Volume, by material and method

C20H28S4 (P-1): calculated: r²SCAN+rVV10 9.19 Å³/atom; HSE06+D3 9.414 Å³/atom | measured: 9.83 Å³/atom (293 K, diffraction)
LaMoBO6 (P21/c): calculated: r2SCAN meta-GGA 12.86 Å³/atom | measured: 12.84 Å³/atom (173 K, diffraction)
KCuCrF6 (P21/c): calculated: r²SCAN+U 13.45 Å³/atom | measured: 13.50 Å³/atom (diffraction)
C6H4N10S2Zn (C2/c): calculated: r²SCAN+rVV10 12.51 Å³/atom | measured: 13.01 Å³/atom (173 K, diffraction)